- Ta₇Nb₂Au₄C₆ in P2/m, No. 10: DFT-r2SCAN crystal density 14.52 g cm⁻³, formation energy with respect to competing phases 43 meV per atom, D(EF) 0.33 per eV per atom
- KBiO₃ (potassium bismuthate) in R-3c, No. 167: DFT-r2SCAN volume per atom 17 Å³ per atom
- Na₄CaPd₁₅ in P4/mmm, No. 123: BEEF-vdW volume per atom 17 Å³ per atom
- Mn₂Pd₅In in Pbam, No. 55: DFT-r2SCAN magnetization M 1.2 Bohr magnetons per atom
- α-nickel(II) molybdate in C2/m, No. 12: r²SCAN+U bulk modulus B 138 GPa
- BiHgO₂Cl in C2/c, No. 15: r²SCAN+D4 formation energy per atom -1.0 eV per atom
- V2TeO7 in Pca21, (010) surface: DFT-r2SCAN γ_surf 0.1 J/m²
- Cu₂ThTi₂O₇(0 1 1) in Pnnm, No. 58: DFT-r2SCAN γ_surf 1.2 J/m²
- Hf₆W₃Mo₂Re₆Zn in C2, No. 5: DFT-r2SCAN formation energy with respect to competing phases 39 meV per atom, cohesive energy Ec 6.96 eV per atom, D(EF) 0.66 per eV per atom
- Tl₂In₂SeS₃ in C2/c, No. 15: DFT-HSE06 theoretical energy band gap 2.1 eV; vs measured: band gap = 2.18 eV (layered, TlInS2 structural analog, 300 K, optical transmission and reflection)
- Cs₂Ba₄NiZn₄Si₂₉(0 0 1) in I-4, No. 82, no spin: DFT-r2SCAN γ_surf 0.9 J/m²
- Zr₇Se₂S₁₂ in P-3, No. 147: r²SCAN+rVV10 formation energy per atom -1.7 eV per atom
- BeGeN₂ in Pmc2₁, No. 26: DFT-r2SCAN crystal density 4.96 g cm⁻³, formation energy with respect to competing phases -164 meV per atom, cohesive energy Ec 5.08 eV per atom
- Al₅As₃Se₃(0 1 0) in Pmc2₁, No. 26: r²SCAN+rVV10 γ_surf 0.7 J/m²
- Cs2Ta2Te3S3 in Amm2: r²SCAN+rVV10 formation energy per atom -1.0 eV per atom
- Cu2NiSi in I-4m2: DFT-r2SCAN theoretical energy band gap 0.0 eV
- CuAl2O3(OH) in P21/m: DFT-HSE06 theoretical energy band gap 4.1 eV
- Zr₇C₆ in R-3, No. 148: DFT-PBEsol bulk modulus B 201 GPa
- Ti₂TcO₆ in P4₂/mnm, No. 136: r²SCAN+U modulus of rigidity (G) 110 GPa, Young modulus 286 GPa
- V3S in I-42m: DFT-r2SCAN bulk modulus B 213 GPa
- Ta₂C (ditantalum carbide) in Pbcn, No. 60, (2 2 1) slab: DFT-r2SCAN vacuum work function 3.3 eV
- In5Se in C2/m: DFT-r2SCAN magnetization M 0.0 Bohr magnetons per atom
- Sr₄Ce₄O₁₁(O₂) in P1, No. 1: DFT-r2SCAN separation between the STH level and the top of the valence band 1.81 eV, EST(h⁺) 0.92 eV
- tetragonal barium dicarbide in I4/mmm, No. 139: DFT-r2SCAN formation energy per atom -0.1 eV per atom; vs measured: formation enthalpy = -74.9 kJ/mol (298.15 K)
- CaCo₃As₈O₁₆ in P-4n2, No. 118, O self-interstitial: r²SCAN+U binding energy of a single interstitial O atom 1.14 eV, ΔV on adding one O atom 2.9 Å^3, net cell magnetic moment change ΔM for one added O atom 0.00 Bohr magnetons, unsigned volume change induced by one extra oxygen atom 2.9 Å^3
- CaNb2O4 in Cmm2: DFT-HSE06 theoretical energy band gap 2.1 eV
- Ti₃Co₄Ga(11-20) in R-3m, No. 166: DFT-r2SCAN r2SCAN E_ads(H₂O, molecular) -0.93 eV
- Pr₈CoV₃O₁₆(AsO₄)₄ in I-42m, No. 121, U: 5, valence: 3: r²SCAN+U, with Pr³⁺ and U = 5 eV Eg (r2SCAN+U, 4f electrons included) 1.27 eV
- B₅O₆Cl₃ in R-3c, No. 167: DFT-HSE06 magnetization M 0.0 Bohr magnetons per atom
- ScGa₂Al(0001) in P-3m1, No. 164, sites: 1: RPA, on RPBE's structures hydrogen adsorption energy in the random phase approximation 0.01 eV, CO adsorption energy E_ads calculated within the random-phase approximation (RPA) -0.68 eV, RPA adsorption energy of H relative to that of CO 0.69 eV
- KTlAl₂As₄S₁₀ in P1, No. 1: DFT-r2SCAN formation energy per atom -0.7 eV per atom
- Ta7Nb12N20 in R-3m, (10-14) surface: DFT-r2SCAN γ_surf 2.4 J/m²